Q: What does optB88-vdW give for NbW3Se3STe4 (space group Pm)?
A: The atomic volume is 24.3 Å^3/atom.

Q: What does MACE-MPA-0 (machine-learned potential) give for orthorhombic niobium(V) oxide (Nb₂O₅) (space group Pmmn, #59)?
A: The atomic volume is 14.7 Å^3/atom.
Experimentally, Nb2O5 (C2/c) has a volume of 11.91 Å³/atom (diffraction).

Q: What does SevenNet-0+D3(BJ) (machine-learned potential) give for Sb2OTe2 (space group C2/m)?
A: The atomic volume is 26.2 Å^3/atom.

Q: What does PET-OMat-S (machine-learned potential) give for hexagonal SiSn (space group P6₃/mmc, #194)?
A: The atomic volume is 27.9 Å^3/atom.